{"compound": "ZrW2HfC4", "space_group": "C2/m", "method": "vdW-DF2", "formation energy [eV per atom]": -0.5}
{"compound": "PdSiP2", "space_group": "Ima2", "method": "MACE-MPA-0 (machine-learned potential)", "lowest optical-branch frequency at the BZ center (negative for an imaginary mode) [cm-1]": -50.00}
{"compound": "tungsten trioxide", "space_group": "P-42_1m", "system": "sheared by +4.5% between the [110] and [001] axes", "method": "GGA-PBEsol", "computed smallest direct gap [eV]": 1.089, "lab value": "unstrained WO3 (P21/c): smallest direct gap = 3.5 eV (direct optical gap, photoelectrochemical)"}
{"compound": "LiTaO3", "space_group": "Pm-3m", "method": "PET-OMat-S (machine-learned potential)", "volume per atom [A^3/atom]": 12, "lab value": "LiTaO3 (R3c): volume = 10.57 Å³/atom (293 K, diffraction)"}
{"compound": "SrNbSe3", "space_group": "Pm-3m", "method": "HSE", "average DOS within approximately ±0.2 eV of the Fermi level [states/eV per atom]": 0.271}
{"compound": "SrMg2Te3", "space_group": "P-3m1", "method": "LDA (VWN)", "hole effective mass (harmonic mean over directions) [mₑ]": 0.272}
{"compound": "As4SnS8", "space_group": "F-43m", "system": "at 4.5 GPa", "method": "HSE", "absorption edge at α = 10 μm⁻¹ [eV]": 2.204, "R at 589 nm [%]": 38.43, "n at 589 nm": 4.248, "589 nm extinction coefficient": 0.240, "n at 193 nm": 1.503, "193 nm extinction coefficient": 2.295}
{"compound": "MnAs2Se2", "space_group": "P-3m1", "method": "rMS-RPBEl", "average DOS within approximately ±0.2 eV of the Fermi level [states/eV per atom]": 0.418, "highest spin magnetic moment among all atomic sites [μ_B]": 2.545}
{"compound": "CsIn3", "space_group": "I-4m2", "system": "-1.5% strain applied along the [001] axis", "method": "LDA", "average DOS within approximately ±0.4 eV of the Fermi level [states/eV per atom]": 0.174}
{"compound": "Rb4CdAs2", "space_group": "R-3m", "system": "lattice parameters set to K4CdAs2 values", "method": "GGA-PBEsol", "computed smallest direct gap [eV]": 0.884}
{"compound": "BaCrF6", "space_group": "Fm-3m", "system": "UUD spin structure", "method": "HSE", "remark": "doubtful: it includes the strain energy of another functional's geometry", "magnetic energy difference ΔE vs. the FM-start calculation [meV per Cr atom]": 2.817}
{"compound": "CuNbO3", "space_group": "C2/m", "method": "GGA-PBEsol", "volume per atom [A^3/atom]": 14, "lab value": "volume = 13.54 Å³/atom (diffraction)"}